Compound; Space group; Case; Functional; Remark; Volume per atom [Å³/atom]; experiment
Ti3Nb3Al2C4; P3m1; -1% uniaxial deformation along [11-20]; PET-MAD-S 1.6 (machine-learned potential); -; 13; -
ZrTi7Si8; Pmmm; -; PET-OMAD-S (machine-learned potential); -; 15; -
ScGe2SbS5; P3m1; -; rev-vdW-DF2; -; 21; -
Cd4ZnS3Se2; R3m; -; GGA-PBEsol; -; 25; -
Au3Cd; Pm-3m; at p = 6 GPa; GGA-PBE; -; 18; Au3Cd (P4/mmm) at ambient pressure: volume = 17.46 Å³/atom (diffraction)
Pb3CdTe4; Imma; biaxially strained by -2.4% in the (100) plane; DFT-LDA; -; 29; -
CoCu3; Cmmm; +1.5% biaxial strain in the (001) plane; PET-OMat-S (machine-learned potential); -; 12; -
WMoS2Se2; P-6m2; biaxially strained by -4.5% in the (0001) plane; PBE+D3(BJ); -; 17; -
yttrium tantalate (YTaO4); C2/m; -; PET-OMAD-S (machine-learned potential); -; 15; YTaO4 (P2/c): volume = 12.21 Å³/atom (diffraction)
Cd2Cu2S3Se; Cm; -; SevenNet-l3i5 (machine-learned potential); -; 23; -
MgCdZn2O4; Amm2; +0.75% uniaxial deformation along [010]; r2SCAN+D3(BJ); -; 13; -
TiPtSe4; P2/m; -; rVV10; -; 23; -
FeZn13; C2/m; -; GGA-PBEsol; -; 14; volume = 14.66 Å³/atom (293 K, diffraction)
HfZrWN3; P3m1; -; GGA-PBEsol; -; 11; -
Hg4Cr2As3I3; Pm; -1.5% biaxial strain in the (100) plane; GGA-PBEsol; -; 30; -
Co2Al5; P63/mmc; +3% biaxial strain in the (0001) plane; r²SCAN; -; 14; unstrained Co2Al5 (P63/mmc): volume = 13.67 Å³/atom (diffraction)
EuGeN2; P3m1; +2.4% uniaxial strain along [1-100]; MACE-MPA-0 (machine-learned potential); doubtful: it relaxed to a cell whose proportions differ from the given one's by over 8%; 16; -
TlInSeTe; Ima2; biaxially strained by +1% in the (010) plane; PET-OMAD-S (machine-learned potential); -; 30; -
SnSiO4; P2; biaxially strained by -2.4% in the (100) plane; GGA-PBEsol; -; 14; -
Ga3AlP2As2; Cm; -; PBE+D3(BJ); -; 22; -
SnGeO4; P-421m; -; MACE-MPA-0+D3(BJ) (machine-learned potential); -; 11; -
BST50 (BaSrTi2O6); Fm-3m; biaxially strained by +0.75% in the (001) plane; r²SCAN; -; 13; -
MgCuPCl; Pmm2; -1.5% uniaxial deformation along [100]; GGA-PBE; -; 23; -
alpha-cristobalite silica; P43212; at p = 10 GPa; GGA-PBEsol; -; 11; SiO2 (P41212) at ambient pressure: volume = 14.27 Å³/atom (296 K, diffraction)